First-principles data

Crystal	Symmetry	Case	Theory	Remark	Result	measured
WB4	P63/mmc	(10-10) surface, 7.6 Å film	PBEsol	-	work function φ 5.37 eV	-
Mo2CoNiSi2	R3m	-	r2SCAN	-	volume 14.1 Å^3/atom	-
Cd1 Cl6 In1 Ti1	P312, #149	In(i)⁰, calculated in a cell of 27 atoms	r2SCAN	-	total spin moment ms of the cell 4 μB; largest single-site spin moment (m_max) 1.168 μB	-
SiGeC3	Cm	-	r2SCAN	-	avg. distance from Si to its 3 NNs 1.887 Å; avg. distance from Ge to its 3 NNs 1.969 Å	-
Ag5 Hf1	P4/mmm, #123	-	r2SCAN	-	lattice constant a 2.980 Å; c lattice constant 12.14 Å; theoretical density 11.05 g cm⁻³; nearest-neighbor distance averaged over all atoms 2.901 Å; avg. distance from Hf to its 12 NNs 2.990 Å	-
Cu1 Pt2	Cmcm, #63	-	PET-OMat-S (machine-learned potential)	-	volume 14.5 Å^3/atom	-
TiAl3-type TaPd3	-	Cd(Pd) (site 2 of 2), site fraction 1/27	r2SCAN+D3(BJ)+SOC	doubtful: it includes the strain energy of another functional's geometry	substitution energy 1.20 eV	-
Ga4 S7 Sn1	Pc, #7	Cl(S) (site 4 of 7), site fraction 1/14	PET-OMat-S (machine-learned potential)	-	substitution energy 0.20 eV	-
CaZnO2	Pnma	-	HSE06	-	calculated width of the largest electronic gap close to EF 3.749 eV; calculated energy gap between occupied and unoccupied states 3.749 eV	-
(010)-oriented As4 Ga2 In3 P1 surface	Cm, #8	film thickness 6.2 Å	HSE06	-	ionisation energy 5.41 eV	-
(100)-oriented In1 Nb1 Ta1 surface	I4mm, #107	film thickness 8.7 Å	r2SCAN	-	nearest-neighbor distance averaged over all atoms 2.781 Å; film thickness (nucleus to nucleus) 7.106 Å; minimum interatomic distance 2.648 Å	-
Ba4 Pd8 S15 Sb1	Cm, #8	-	r2SCAN+D3(BJ)-ATM	-	largest single-site spin moment (m_max) 0.251 μB	-
In2 N1 Ti6	Fm-3m, #225	-	vdW-DF-cx	-	near-Fermi-level density of states (DOS, window half-width ≈ 0.2 eV) 1.453 states/eV per atom	-
Mg2Ga2Al3	C2/m	(100) surface, 14.2 Å film	r2SCAN+D3(BJ)	doubtful: it includes the strain energy of another functional's geometry	surface energy per unit area 0.96 J m-2	-
As1 Cu1 F5	C2/c, #15	nanosheet, 1 ML	HSE06+D3	not the ground state	E_vac − E_CBM 5.74 eV	-
double perovskite La2NiTiO6	-	-	HSE06	-	largest single-site spin moment (m_max) 1.737 μB	ordered moment = 2.05 μB (for Ni, 1.5 K, neutron powder diffraction)
(001)-oriented La1 Pd4 Sn6 surface	I-42m, #121	film thickness 5.0 Å	r2SCAN+D3(BJ)	doubtful	near-Fermi-level density of states (DOS, window half-width ≈ 0.2 eV) 0.551 states/eV per atom	-
Al6 Co2 Rh1 Ru3	Cmmm, #65	-	PBEsol	doubtful: it relaxed to a cell whose proportions differ from the given one's by over 8%	polycrystalline P-wave velocity 6.951 km/s; transverse acoustic velocity vT in polycrystalline form 3.956 km/s; θD from the mean sound velocity 562.6 K	-
niobium diselenide	P-6m2, #187	-	rVV10	-	near-Fermi-level density of states (DOS, window half-width ≈ 0.4 eV) 0.764 states/eV per atom	-
(110)-oriented In1 Nb2 Ru3 surface	P4/mmm, #123	film thickness 9.0 Å	HISS	-	near-Fermi-level density of states (DOS, window half-width ≈ 0.2 eV) 0.352 states/eV per atom	-
Mg3 Sn3 Ta1 Zn3 Zr2	P-1, #2	-	r2SCAN	-	near-Fermi-level density of states (DOS, window half-width ≈ 0.4 eV) 0.411 states/eV per atom; modulus of rigidity (Hill average) 56.95 GPa; Hill-averaged Young's modulus 141.6 GPa; maximum phonon frequency at Γ (simulation cell) 310.1 cm^-1; energy of mixing ΔE_mix (reference states: MgZrZnSn and MgTaZnSn, both in space group Pmmm) 3.603 meV/atom; Voigt-Reuss-Hill Poisson ratio ν_VRH 0.243	-
Se5 Ta1 Te3 W3	P3m1, #156	V(Se)⁰ (site 2 of 5), calculated in a cell of 48 atoms	MVS	doubtful: the cells may differ in a second way, such as a distortion that only some of them made, so their differences needn't come from the stated change	near-Fermi-level density of states (DOS, window half-width ≈ 0.4 eV) 0.219 states/eV per atom	-
(101)-oriented Cr2 Ru1 V3 surface	P4/mmm, #123	film thickness 11.0 Å	r2SCAN	-	nearest-neighbor distance averaged over all atoms 2.425 Å; film thickness (nucleus to nucleus) 9.726 Å; minimum interatomic distance 2.289 Å	-
Hg2 Mg3 Te6 Zn1	P3m1, #156	V(Mg)⁰ (site 3 of 3), calculated in a cell of 36 atoms	LDA	-	total spin moment ms of the cell 0.065 μB; largest single-site spin moment (m_max) 0.014 μB	-